Q: What does r2SCAN meta-GGA give for the (0 0 1) surface plane of V8Y7SbO32 (space group I-4)?
A: The specific surface energy is 0.70 J m-2.

Q: What does r2SCAN+U give for Ca3SnV4P8O32 (space group Cm)?
A: The G-modulus is 51 GPa and the modulus of elasticity is 125 GPa.

Q: What does r2SCANh give for BiAl27Cu9As17Se18 (space group Pmm2)?
A: The calculated band gap is 1.95 eV.

Task: estimate the r2SCAN meta-GGA result for Na4Ti5O12 (space group P-3).
Answer: formation energy from the elements -3.00 eV atom⁻¹

Q: What does r2SCAN meta-GGA give for AuBe5-type Ni5Zr?
A: The crystal density is 8.70 g/cm^3, the signed distance to the hull of all other phases (positive above) is 0 meV/atom, the cohesive energy Ec is 5.11 eV atom⁻¹ and the density of states at the Fermi level is 0.67 per eV per atom.

Task: estimate the HSEsol result for CrPb15Te16 (space group Im-3m).
Answer: magnetic moment 0.12 μ_B/atom

Task: estimate the HSE06 hybrid DFT result for MoBi4Si5O18 (space group Pm).
Answer: volume per atom 14.5 Å3/atom

Task: estimate the r2SCAN meta-GGA result for Sc2OsCd (space group Fm-3m).
Answer: G-modulus 43 GPa and modulus of elasticity 116 GPa

Q: What does r2SCAN meta-GGA give for the (013) surface of Mg4NiSn (space group Immm) (no spin)?
A: The specific surface energy is 0.73 J m-2.

Task: estimate the r2SCAN meta-GGA result for IGZO (space group Cmcm).
Answer: magnetic moment 0.00 μ_B/atom

Q: What does HSE06 hybrid DFT give for GaCdPS (space group R3m)?
A: The calculated band gap is 2.10 eV.

Task: estimate the r2SCAN meta-GGA result for the (0001) surface of Mn2Fe3Al4 (space group P-3m1).
Answer: specific surface energy 1.86 J m-2

Task: estimate the r2SCAN+U+rVV10 result for Cu8V7ReO32 (space group Cm).
Answer: formation energy from the elements -1.50 eV atom⁻¹

Q: What does G0W0@r2SCAN give for Al7GaP8 (space group F-43m)?
A: The calculated Eg^QP (G₀W₀) is 2.59 eV.

Q: What does r2SCAN meta-GGA give for the (101) surface of MgNb2O6 (space group P21/c)?
A: The VBM depth below vacuum is 8.38 eV.

Task: estimate the r2SCAN meta-GGA result for InZn2AgTe4 (space group I-4) (elements: metals).
Answer: lowest E_f (antisite pair) 0.20 eV

Task: estimate the r2SCAN+rVV10 result for the (11-20) surface of ZnGeBiAs (space group R3m) (remark: perhaps lowered by a distortion).
Answer: specific surface energy 0.33 J m-2

Task: estimate the r2SCAN meta-GGA result for the (110) surface of TiTaOs2 (space group Fm-3m) (remark: on (110), with the saddle 0.74 eV below the gas).
Answer: r2SCAN E_act for surface dissociation of H2O (gas-phase initial state) 0.00 eV

Task: estimate the HSE06 hybrid DFT result for CdZnC2O6 (space group R-3).
Answer: calculated min. direct gap 6.12 eV and calculated Eg^SOC 5.30 eV

Task: estimate the r2SCAN meta-GGA result for cubic dititanium carbide (spin-unpolarized).
Answer: formation energy from the elements -0.75 eV atom⁻¹

Task: estimate the r2SCAN meta-GGA result for the S interstitial in Ta2Hf2C3 (space group C2/m) (remark: with one C atom pushed out of its site, with the framework broken).
Answer: Eb of one added S atom 0.25 eV

Task: estimate the r2SCAN+U+rVV10 result for cobalt gallate (space group Fd-3m).
Answer: G-modulus 81 GPa and modulus of elasticity 213 GPa

Q: What does HSE06 hybrid DFT give for hafnium tungstate (space group C2/c)?
A: The n-type Fermi surface complexity factor Nv*K* from HSE06 is 1, the HSE06 electron effective mass along the lightest direction is 0.99 m₀, the me* (HSE06, heaviest direction) is 2.41 m₀, the smallest HSE06 direct gap between the first and second conduction bands near the band edge is 0.19 eV, the assured Fermi surface complexity factor for electrons from HSE06 is 1 and the assured electron DOS mass mde calculated with the HSE06 hybrid functional is 1.58 m₀.

Task: estimate the HSE06 hybrid DFT result for Cu31Ba16TlO32 (space group C2/m).
Answer: calculated band gap 2.37 eV

Task: estimate the r2SCAN+rVV10 result for a neutral Cu vacancy in Cu2InGaTe4 (space group I-4) (Cu-rich).
Answer: formation energy E_f 0.12 eV

Task: estimate the r2SCAN meta-GGA result for the (0 0 1) surface plane of TiHoGe (space group P4/nmm) (remark: on (001), next to Ho).
Answer: r2SCAN energy of H2 fragments coadsorbed on neighboring sites -0.43 eV

Q: What does r2SCAN meta-GGA give for Ti2CaBaO6 (space group Fm-3m)?
A: The compression modulus is 187 GPa.

Q: What does r2SCAN meta-GGA give for MnP-type PdSi (space group Pnma)?
A: The formation energy from the elements is -0.51 eV atom⁻¹.
In experiments on it, the formation enthalpy is -57.7 kJ/mol (298 K).

Task: estimate the rev-vdW-DF2 result for the (0001) surface plane of 2H-tantalum(IV) sulfide.
Answer: electron work function 6.14 eV
In the lab, TaS2 (P63/mmc) shows a work function of 5.6 eV.

Q: What does r2SCAN+U give for LuFe7P8O32 (space group P1)?
A: The crystal density is 2.90 g/cm^3.

Task: estimate the r2SCAN meta-GGA result for MoAlGe (space group Fdd2).
Answer: crystal density 7.25 g/cm^3, signed distance to the hull of all other phases (positive above) 9 meV/atom, cohesive energy Ec 4.62 eV atom⁻¹ and density of states at the Fermi level 0.58 per eV per atom

Q: What does r2SCAN+rVV10 give for SrCsH3 (space group Pm-3m)?
A: The magnetic moment is 0.00 μ_B/atom.